Calculated properties

Cs3BiS4 [Pnma, #62]
functional: DFT-PBEsol
cell volume per atom: 34.5 Å^3/atom

Ca2Mo3O8 [P-1]
functional: r2SCAN+U+rVV10
net magnetic moment μ: 0.15 μB per atom

α-Ta5Si3 [I4/mcm], face: (0 0 1), rich: Si
functional: DFT-r2SCAN
γ_(001) (most stable termination, Si-rich limit): 2.07 J/m^2
work function of the most stable (001) termination in the Si-rich limit: 4.70 eV

Ti21Mo7N30 [P-31m]
functional: DFT-r2SCAN
mass density: 6.15 g/cm³
energy relative to competing phases: 61 meV per atom
cohesion energy: 6.37 eV atom⁻¹
density of states at the Fermi level: 0.43 per eV per atom

Sc3Ti3N5 [C2/m, #12]
functional: DFT-PBEsol
bulk elastic modulus: 207 GPa

Ba8BiZn4W3O24 [Pm-3m, #221]
functional: DFT-r2SCAN
net magnetic moment μ: 0.00 μB per atom

Bi2Te3 [P-3m1, #164]
functional: r2SCAN+D4
cell volume per atom: 36.0 Å^3/atom
lab value: Bi2Te3 (R-3m): volume = 33.95 Å³/atom (diffraction)

Ce2Os3Si(0001) surface [R-3m, #166]
functional: DFT-r2SCAN
work function: 2.79 eV

BaNd2In2O7 [P42/mnm, #136]
functional: HSE06 (on a learned potential's structures, which DFT didn't relax again where its forces were small, with any size correction from that potential's own relaxations, and in HSE06's lattice)
3D migration barrier of interstitial H (HSE06): 0.93 eV

Hg3Cd2Be5Te10 [C2, #5]
functional: DD-r2SCANH with spin-orbit coupling
difference between the lowest direct and fundamental band gaps (E_dir − Eg) in DD-r2SCANH: 0.00 eV

CuBSe2 [C222, #21]
functional: r2SCAN+rVV10
mass density: 5.76 g/cm³
cohesion energy: 4.11 eV atom⁻¹

Fe8AuB8(001) surface [Immm, #71]
functional: DFT-r2SCAN
r²SCAN ΔE_ads(F): -0.43 eV

BeGaPSe [R3m, #160]
functional: DFT-HSE06
calculated energy band gap: 2.34 eV

Zr32N43 [P-1, #2]
functional: DFT-r2SCAN
mass density: 5.71 g/cm³
energy relative to competing phases: 43 meV per atom
cohesion energy: 6.93 eV atom⁻¹

CuTaO3 [R-3c, #167], H_i
functional: r2SCAN, against HSE06's band edges
defect formation energy of interstitial hydrogen in the +1 charge state for EF at the top of the valence band: -0.18 eV

Fe3Ni5Si [P4/mmm], (102) surface
functional: DFT-r2SCAN
E_surf: 2.29 J/m^2

Ge5Si11 [P1, #1]
functional: DFT-HSE06
calculated smallest direct gap: 1.40 eV
calculated band gap in the presence of spin-orbit coupling: 1.03 eV
mass density: 3.34 g/cm³
energy relative to competing phases: 10 meV per atom

Ba8Au9Bi9(10-11) surface [P63mc, #186]
functional: DFT-r2SCAN
E_surf: 0.51 J/m^2

Ni9Al6Si10 [R-3m, #166], Va_Ni^×, Ni-rich limit
functional: DFT-r2SCAN
formation energy: 1.28 eV

Ba23AgW7TcO48 [F-43m, #216]
functional: r2SCANh
calculated band gap in the presence of spin-orbit coupling: 1.62 eV
mass density: 6.59 g/cm³
energy relative to competing phases: 99 meV per atom

MoRe2B [Cmcm]
functional: phonons alone in PBEsol, at 300 K
electronic mean free path ℓ at T = 300 K: 4.7 nm

PrWN3 [Pnma, #62]
functional: DFT-r2SCAN
remark: 4f moments left out
net magnetic moment μ: 0.00 μB per atom

K4Li3Tl2Ga3F18(11-20) surface [P-3m1, #164]
functional: DFT-r2SCAN
valence band maximum below the vacuum level: 7.40 eV

CuAu-I GaAlAs2
functional: DFT-HSE06
calculated energy band gap: 1.82 eV

KNaBiS2 [Pc]
functional: DFT-HSE06
calculated smallest direct gap: 2.30 eV

Mn6Si5 [Ibam, #72]
functional: DFT-r2SCAN
net magnetic moment μ: 1.37 μB per atom

LaRh [Cmcm]
functional: DFT-r2SCAN
cell volume per atom: 23.6 Å^3/atom

La2GaO2Cl [Cmcm, #63]
functional: r2SCAN+rVV10
surface energy weighted by Wulff facet area fractions: 0.70 J/m^2
percentage of total facet area from the dominant form in the equilibrium morphology: 44 %
flatness of the minimum-surface-energy crystal shape: 2.18
crystal elongation from the Wulff construction: 1.13
sphericity Ψ of the equilibrium particle shape: 0.83
nanoparticle formation energy (size 5 nm): -2.804 eV atom⁻¹

Ba2PdH4(101) surface [P1, #1]
functional: r2SCAN+rVV10
remark: may be polar
E_surf: 0.63 J/m^2

YNi3Zn9 [C2/m], (010) surface, no spin
functional: DFT-r2SCAN
E_surf: 1.47 J/m^2

KCaSb [P4/nmm, #129]
functional: r2SCAN+rVV10
surface energy weighted by Wulff facet area fractions: 0.38 J/m^2
flatness of the minimum-surface-energy crystal shape: 2.03
crystal elongation from the Wulff construction: 1
sphericity Ψ of the equilibrium particle shape: 0.83
nanoparticle formation energy (size 5 nm): -0.842 eV atom⁻¹

Ac4Co3WO12 [P21/c]
functional: r2SCAN+U
calculated energy band gap: 2.04 eV